{"formula": "InAl2Ga2N3As2", "sg": "#8", "xc": "vdW-DF", "mean density of states in a window of roughly ±0.2 eV centred on EF [states/eV per atom]": 0.042}
{"formula": "TiPtAg2", "sg": "P21/m", "case": "on the lattice of TiPtCo2", "xc": "r2SCAN+rVV10", "mean density of states in a window of roughly ±0.2 eV centred on EF [states/eV per atom]": 0.532}
{"formula": "Au2Ag3NiIn2", "sg": "#38", "xc": "r2SCAN", "mean density of states in a window of roughly ±0.2 eV centred on EF [states/eV per atom]": 0.357}
{"formula": "ScTiCu2", "sg": "P4/mmm", "xc": "PBEsol", "mean density of states in a window of roughly ±0.2 eV centred on EF [states/eV per atom]": 1.110, "average vF [10⁵ m/s]": 2.374, "DOS spin polarization near EF [%]": 23.09, "largest single-site spin moment (m_max) [μ_B]": 0.376}
{"formula": "Ca2CoPtN", "sg": "#123", "xc": "TM", "mean density of states in a window of roughly ±0.2 eV centred on EF [states/eV per atom]": 0.442}
{"formula": "Hf4SiC5", "sg": "#160", "xc": "HSE06", "mean density of states in a window of roughly ±0.2 eV centred on EF [states/eV per atom]": 0.354}
{"formula": "Cu2SnTe3", "sg": "#44", "xc": "r2SCAN+D3(BJ)", "mean density of states in a window of roughly ±0.2 eV centred on EF [states/eV per atom]": 0.085}
{"formula": "Zr4PSe5", "sg": "#12", "xc": "LDA", "mean density of states in a window of roughly ±0.2 eV centred on EF [states/eV per atom]": 0.348}
{"formula": "TiNi4In3", "sg": "#139", "xc": "LDA", "mean density of states in a window of roughly ±0.2 eV centred on EF [states/eV per atom]": 0.445}
{"formula": "NiAs-type niobium(II) sulfide", "case": "uniaxial [1-100] strain of +1.5%", "xc": "HLE17", "mean density of states in a window of roughly ±0.2 eV centred on EF [states/eV per atom]": 0.740, "average vF [10⁵ m/s]": 4.878}
{"formula": "V7Rh", "sg": "#139", "case": "(001) plane strained biaxially by -3%, remaining dimensions unchanged", "xc": "LAK", "remark": "doubtful: the average over energy may be far from the value at the Fermi level itself, and can even change the other way", "mean density of states in a window of roughly ±0.2 eV centred on EF [states/eV per atom]": 0.789}
{"formula": "Nb2VCr", "sg": "#123", "case": "constrained to the Nb2VMo lattice", "xc": "r2SCAN", "mean density of states in a window of roughly ±0.2 eV centred on EF [states/eV per atom]": 1.512, "average vF [10⁵ m/s]": 3.772}
{"formula": "Ti3Cu4", "sg": "#139", "xc": "PBEsol", "mean density of states in a window of roughly ±0.2 eV centred on EF [states/eV per atom]": 0.551, "DOS spin polarization near EF [%]": 3.65, "largest single-site spin moment (m_max) [μ_B]": 0.224, "experiment": "ordered moment = 0.17 μB (single crystal, for Ti, 5 K, single-crystal neutron diffraction)"}
{"formula": "Mn3Bi", "sg": "#63", "xc": "PBEsol", "mean density of states in a window of roughly ±0.2 eV centred on EF [states/eV per atom]": 0.964, "DOS spin polarization near EF [%]": 17.15, "largest single-site spin moment (m_max) [μ_B]": 3.259}
{"formula": "Mg4Pt2GaSn", "sg": "#187", "xc": "mBEEF", "mean density of states in a window of roughly ±0.2 eV centred on EF [states/eV per atom]": 0.176}
{"formula": "IrPt", "sg": "#141", "xc": "LDA", "mean density of states in a window of roughly ±0.2 eV centred on EF [states/eV per atom]": 1.140, "average vF [10⁵ m/s]": 4.568}